According to r²SCAN, MnAl3 (space group Pm-3m) (remark: doubtful) has a volume of 14.9 Å³/atom. According to GGA-PBEsol, AgCuIn (space group I4mm) (-0.5% strain applied along the [001] axis) has a volume of 16.5 Å³/atom. At the GGA-PBEsol level, MgSn2Cd2S5 (space group Imm2) (-0.8% equibiaxial strain in (010)) shows a volume of 20.7 Å³/atom. According to DFT-LDA, TaWIr3Cu (space group R3m) has a volume of 14.6 Å³/atom. At the SCAN level, cubic SbNa3 shows a volume of 25.8 Å³/atom. Measurements on SbNa3 (P63/mmc) find a volume of 29.48 Å³/atom (diffraction). At the PET-OMAD-S (machine-learned potential) level, Ba2ZrSnO6 (space group Fm-3m) shows a volume of 14.3 Å³/atom. At the r²SCAN level, Ba2YInSe5 (space group Cmc21) (-1% biaxial strain in the (001) plane) shows a volume of 30.1 Å³/atom. Measurements on unstrained Ba2YInSe5 (Cmc21) find a volume of 29.37 Å³/atom (153 K, diffraction). According to PET-OMat-S+D3(BJ) (machine-learned potential), TiZr2O6 (space group Immm) (under 7.5 GPa) has a volume of 10.1 Å³/atom. According to DFT-LDA, ordered Si0.5Sn0.5 (space group R3m) has a volume of 26.5 Å³/atom. At the SevenNet-l3i5 (machine-learned potential) level, LuTe2 (space group P4/nmm) shows a volume of 28.2 Å³/atom. At the SevenNet-0 (machine-learned potential) level, B-divanadium pentoxide shows a volume of 10.7 Å³/atom. In experiments on V2O5 (Pmmn), the volume is 12.80 Å³/atom (292 K, diffraction). According to GGA-PBE, Sr2ZrO4 (space group Pbam) has a volume of 15.3 Å³/atom. According to SevenNet-l3i5 (machine-learned potential), monoclinic zirconium(IV) oxide (space group P21/c) has a volume of 12.2 Å³/atom. Measurements on it find a volume of 11.73 Å³/atom (298 K, diffraction). According to PW91, niobium monophosphide (space group P63/mmc) has a volume of 16.3 Å³/atom. At the GGA-PBE level, InAlO3 (space group R32) shows a volume of 10.9 Å³/atom. According to AM05, palladium has a volume of 14.6 Å³/atom. In experiments on it, the volume is 14.71 Å³/atom (diffraction).